[PBEsol] AgP2 (P21/c): cell volume per atom = 18.3 Å³ per atom; vs measured: volume 18.76 Å³/atom (diffraction)
[MACE-MPA-0 (machine-learned potential)] Ag4 Al1 (R-3m): cell volume per atom = 17.5 Å³ per atom